Calculated properties

[r²SCAN] AlV2Sb3 [P-4m2] (remark: The state that began with all its spins parallel has lost its moments, and lies 2.7 meV per spin above this order in r2SCAN, which is far less than parallel spins do in the model. So its spins don't follow the model, and none of these values can be relied on): Curie Weiss temperature = -238 K
[r²SCAN] RuNi3V4Zr4 [Amm2]: Curie Weiss temperature = 197 K
[r2SCAN+U] AgEuAs [P63/mmc]: Curie Weiss temperature = -3.6 K [observed: Curie-Weiss temperature = 8.7 K (roughly, along c, from the magnetic susceptibility, on a single crystal)]
[r²SCAN] Ir2VTa [P4/mmm]: Curie Weiss temperature = -346 K
[r²SCAN] CuCo6La12 [Im-3]: Curie Weiss temperature = 140 K
[r2SCAN+U] Eu4Sb2O [I4/mmm]: Curie Weiss temperature = 55 K
[r²SCAN] BiInTi4 [Cmmm] (remark: The state that began with all its spins parallel has moments of quite other sizes, and lies 11 meV per spin above this order in r2SCAN, which is far more than in the model. So its spins don't follow the model, and none of these values can be relied on): Curie Weiss temperature = 424 K
[r²SCAN] FeB2 [P63/mmc] (remark: With all its spins parallel, the crystal lies 24 meV per spin above this order in r2SCAN, which is far more than in the model. So its spins don't follow the model, and none of these values can be relied on): Curie Weiss temperature = 194 K
[r²SCAN] Rh2Cr [Cmcm]: Curie Weiss temperature = -609 K
[r²SCAN] AlCr3O6 [P-3m1]: Curie Weiss temperature = -319 K
[r²SCAN] Sc2Co2Ga3 [C2/m] (remark: The state that began with all its spins parallel has lost its moments, and lies 4.8 meV per spin above this order in r2SCAN, which is far less than parallel spins do in the model. So its spins don't follow the model, and none of these values can be relied on): Curie Weiss temperature = -125 K
[r²SCAN] FeLaC2 [Amm2] (remark: With all its spins parallel, the crystal lies 116 meV per spin above this order in r2SCAN, which is far more than in the model. So its spins don't follow the model, and none of these values can be relied on): Curie Weiss temperature = -37 K
[r²SCAN] TaCrIr2 [P4/mmm]: Curie Weiss temperature = -203 K, slowest magnon speed = 31 km/s
[r2SCAN+U] Eu2TeF2 [I4/mmm]: Curie Weiss temperature = 2.0 K
[r²SCAN] Al2ZnCr [I-4m2] (remark: With all its spins parallel, the crystal lies 39 meV per spin above this order in r2SCAN, which is far less than in the model. So its spins don't follow the model, and none of these values can be relied on): Curie Weiss temperature = -396 K
[r²SCAN] Ru3TiBa4O12 [R-3m]: Curie Weiss temperature = -276 K
[r²SCAN] NaAg2TcBr8 [P2/m]: Curie Weiss temperature = -31 K
[r²SCAN] Mn2Ac2As2O3 [I4/mmm]: Curie Weiss temperature = 30 K
[r²SCAN] CsMnTe2 [C2/m]: Curie Weiss temperature = -342 K
[r²SCAN] La4Os6O19 [I23]: Curie Weiss temperature = 77 K
[r²SCAN] CoMn3Ta2 [R-3m]: Curie Weiss temperature = 563 K
[r2SCAN+U] SrEu2I6 [P-31m]: Curie Weiss temperature = 2.3 K
[r²SCAN] In2Nb2Ti3 [C2/m]: Curie Weiss temperature = 14 K, spin wave stiffness = 1280 meV Å², exchange stiffness = 2.2 pJ/m
[r²SCAN] MnTaP [Pnma]: Curie Weiss temperature = 168 K, slowest magnon speed = 24 km/s
[r²SCAN] IrAg2O4 [C2/m]: Curie Weiss temperature = 59 K
[r²SCAN] CrRb2Br6 [Fm-3m]: Curie Weiss temperature = 31 K
[r²SCAN] PtCoTi [Cmcm]: Curie Weiss temperature = 111 K
[r2SCAN+U] EuBaPBr [R3m]: Curie Weiss temperature = -1.5 K
[r²SCAN] YLa3Sb2 [Ibam]: Curie Weiss temperature = 235 K
[r²SCAN] NiPt2Ge [P4/mmm]: Curie Weiss temperature = -4.6 K, fastest magnon speed = 110 km/s
[r²SCAN] CoMn3N4 [I-42m]: Curie Weiss temperature = -984 K
[r²SCAN] Ti6PtGa [Pm-3]: Curie Weiss temperature = 3.3 K